DFT results

1. Hf3Pd4 [R-3], Mo substituting for Hf, 1 in 12: r2SCAN meta-GGA density of electronic states g(E) within roughly 0.4 eV on either side of the Fermi level 0.588 states/eV per atom
2. Ag$_{2}$Ta [P6/mmm]: HSE06 hybrid DFT density of electronic states g(E) within roughly 0.4 eV on either side of the Fermi level 0.232 states/eV per atom
3. ZnNi$_{2}$SrF$_{8}$(0 1 0) [Cmmm], t$_{film}$ = 10.5 Å: HSEsol E$_{vac}$ − E$_{CBM}$ 3.03 eV
4. VTe$_{2}$ [P$\bar{3}$m1], Ti$_{V}$, on 1 of 9 sublattice sites: rev-vdW-DF2 substitutional energy -1.26 eV
5. Zn$_{2}$CaRb$_{2}$Se$_{4}$ [C2/m]: SevenNet-l3i5 (machine-learned potential) VRH shear modulus G 11.93 GPa, VRH Young's modulus 30.58 GPa, ν$_{H}$ 0.282, longitudinal wave speed c$_{L}$ in a polycrystal 3.082 km s⁻¹, speed of sound (shear waves, polycrystal) 1.699 km s⁻¹, elastic Debye temperature θ$_{D}$ 182.7 K
6. BiTeCl [P6$_{3}$mc]: HSE06@PBE calculated band gap E$_{g}$ 1.74 eV; vs expt.: band gap 0.7 eV (polar hexagonal layered, optical spectroscopy)
7. Ba5Ag3 [P63/mcm]: GAM density of electronic states g(E) within roughly 0.4 eV on either side of the Fermi level 1.017 states/eV per atom
8. AlGa$_{2}$NP$_{2}$ [Cm]: r2SCAN meta-GGA unit cell dimension a 12.31 angstrom, b lattice parameter 3.625 angstrom, unit-cell parameter c 10.24 angstrom